| Crystal | Space group | System | Functional | Remark | Result | experimental value |
|---|---|---|---|---|---|---|
| tetragonal BaHf₂O₆Sr | P4/mmm | - | r2SCAN | - | electron effective mass 0.48 electron masses | - |
| body-centered cubic tungsten | - | - | PBEsol | - | volume 15.7 Å³ per atom | volume = 15.85 Å³/atom (diffraction) |
| orthorhombic AsBInSb | Pmm2 | - | PBE | - | density 5.673 g/cm³; mean distance to the nearest neighbour 2.309 Å; lattice constant a 3.409 Å; lattice constant b 4.074 Å; lattice constant c 6.792 Å; mean distance from the B site to its 4 nearest neighbours 2.232 Å | - |
| Ba2SmCu3O7 | Pmmm | - | r2SCAN | - | density of states within about 0.4 eV of the Fermi level 0.300 states/eV per atom; spin polarisation near the Fermi level 34.03 %; largest spin moment on one atom 4.911 μB | - |
| rhombohedral Ir₂MnO₁₂Sr₇ | R32 | - | r2SCAN | - | magnetic moment 0.31 μB per atom | - |
| hexagonal chromium phosphide | P6₃/mmc | - | PBE | doubtful | volume 17.5 Å³ per atom | CrP (Pnma): volume = 12.47 Å³/atom (diffraction) |
| wurtzite aluminum arsenide | - | - | PBEsol | - | computed band gap 1.65 eV | AlAs (F-43m): band gap = 2.23 eV |
| rhombohedral alumina | R3m | +1.5% (0001) biaxial strain, out-of-plane dimension fixed | SevenNet-l3i5 (machine-learned potential) | - | lowest optical phonon at the zone centre (negative if imaginary) 206.3 cm⁻¹ | - |
| tetragonal MoNTa | I4̄m2 | - | PET-OMAD-S (machine-learned potential) | - | shear modulus (Hill average) 141.5 GPa; Young's modulus (Hill average) 362.4 GPa; elastic constant C11 533.5 GPa; elastic constant C12 103.5 GPa; elastic constant C13 196.5 GPa; elastic constant C33 418.1 GPa | - |
| cubic lanthanum hexaboride | Pm3̄m | at p = 8 GPa | MACE-MPA-0 (machine-learned potential) | - | volume 10.0 Å³ per atom | LaB6 (Pm-3m) at ambient pressure: volume = 10.26 Å³/atom (diffraction) |
| wurtzite CdSe | P63mc | - | PBE | - | computed band gap 0.54 eV | band gap = 1.74 eV (300 K) |
| half-Heusler AuHoSn | - | +3% (001) biaxial strain, out-of-plane dimension fixed | PBEsol | - | magnetic moment 1.22 μB per atom | - |
| orthorhombic AsO₄Ta | Pmn2₁ | - | PBEsol | - | formation energy -2.06 eV per atom | - |
| monoclinic La₅N₄Sb | C2/m | - | PBEsol | - | lattice constant a 12.30 Å; lattice constant b 3.680 Å; lattice constant c 10.88 Å; density 6.600 g/cm³; mean distance to the nearest neighbour 2.543 Å; β of the conventional cell 117.0 ° | - |
| hexagonal niobium carbide | P6₃/mmc | - | PBE | doubtful: it includes the strain energy of another functional's geometry | energy relative to the rocksalt structure 99.56 meV/atom | - |
| SnSi3 | P-4m2 | +0.75% uniaxial strain along [110] | GFN1-xTB (tight binding) | - | lowest optical phonon at the zone centre (negative if imaginary) 73.70 cm⁻¹ | - |